First-principles data

crystal; space group; system; theory; remark; calculated bandgap energy [eV]; measured
BaMn2As2; I4/mmm; -; LDA; -; 0.0; band gap 0.86 eV (single crystal, infrared transmission)
NaLi3PtO4; P1; Cm order with 54% unlike pairs; HSE; doubtful: a missing or small moment may come from starting with too little spin, or none; 0.7; -
ZrSPo; Pnma; +1% uniaxial strain along [100]; HSEsol; -; 0.0; -
RuCo2Ni; Cm; -; r²SCAN; -; 0.0; -